Simulation summary

revPBE+D3(BJ) gives ZnPbSe2 [R-3m] ((0001) biaxial strain, ε = -1.2%) an elastic strain energy of 1.773 meV per atom and a ⟨σ∥⟩ (tension positive) of -1.176 GPa.

DFT (PBE) gives SnMgSc2O6 [P-6m2] a formation enthalpy of -2.52 eV atom⁻¹.

DFT (PBE) gives ZrMnO3 [R3c] ((0001) biaxial strain, ε = -2%) an a-axis lattice constant of 5.297 Å, a cell length c of 14.90 Å, a ρ_calc of 5.343 g/cm^3, an average nearest-neighbor distance ⟨dNN⟩ of 2.056 Å, a minimum first-shell coordination distance d_min of Zr of 2.052 Å and a distance from zirconium to the furthest atom in its first coordination sphere of 2.189 Å.

DFT (PBE) predicts that MnMgF4 [P4/mmm] has a volume per atom of 11.2 Å3/atom.

DFT (PBE) predicts that CsLiH4SO5 [Cm] (-3% biaxial strain in the (001) plane) (remark: doubtful) has a hole eff. mass (directional harmonic avg.) of 3.297 m₀.

DFT-LDA predicts that VAlC2 [P3m1] ((0001) biaxial strain, ε = -1%) has a density of states within about 0.2 eV of the Fermi energy of 0.264 states/eV per atom.

Stillinger-Weber (force field) predicts that CdHgTe2 [P3m1] (+0.5% biaxial strain in the (0001) plane) has a volume per atom of 34.0 Å3/atom.

hybrid DFT (HSE06) gives Zr2TiHfO8 [P-42m] (+3% strain along the [001] axis, no transverse cell relaxation) a computed lowest direct bandgap of 5.059 eV.

DFT (PBE) gives yttrium orthoniobate [P2/c] ((010) biaxial strain, ε = -1.5%) an elastic strain energy of 5.783 meV per atom and a ⟨σ∥⟩ (tension positive) of -4.922 GPa.

DFT (PBE) gives Sn3Hg3Ni4 [P2/m] ((001) biaxial strain, ε = -0.75%) an a-axis lattice constant of 5.337 Å, a b-axis lattice constant of 4.416 Å, a cell length c of 7.791 Å, a ρ_calc of 10.79 g/cm^3, an average nearest-neighbor distance ⟨dNN⟩ of 2.646 Å and a minimum first-shell coordination distance d_min of Ni of 2.638 Å.

DFT (PBEsol) predicts that TiCuBi [P63/mmc] has a formation enthalpy of 0.06 eV atom⁻¹.

HSE06@PBE predicts that Na2CO3 [C2/m] (-1.5% biaxial strain in the (001) plane) has a computed bandgap energy of 6.02 eV.

PBE0 predicts that ordered Hf0.5Ti0.5O2 [Pmmm] has a computed lowest direct bandgap of 4.132 eV.

DFT (PBE) gives cubic potassium hexachlorotellurate(IV) [Fm-3m] (pressure: 2 GPa) an average electron effective mass of 0.50 m₀.

Measurements on InAs (F-43m) find a volume of 27.79 Å³/atom (diffraction). DFT (r2SCAN) predicts that indium(III) arsenide has a volume per atom of 28.5 Å3/atom.

DFT (PBE) gives Al2Sc2InYN6 [C2] (+1.6% [010] uniaxial strain) a computed lowest direct bandgap of 1.960 eV.